Calculated properties

Within r2SCAN, Y₃CBi [#221] is found to have a calculated electronic band gap of 0.00 eV.

Hf₂NbIn [#63] was studied in r²SCAN+rVV10, where its calculated electronic band gap equals 0.00 eV.

Within r²SCANh, Be₈HgCd₇Si₁₆As₃₂ [#82] is found to have a calculated electronic band gap of 1.91 eV.

Within HSE06, magnesium scandium selenide spinel is found to have a calculated electronic band gap of 2.01 eV. When it is measured, the optical gap is 2.3 eV (a weak edge, below a stronger one near 2.8 eV, at 295 K, from a Tauc plot of absorption, on a powder).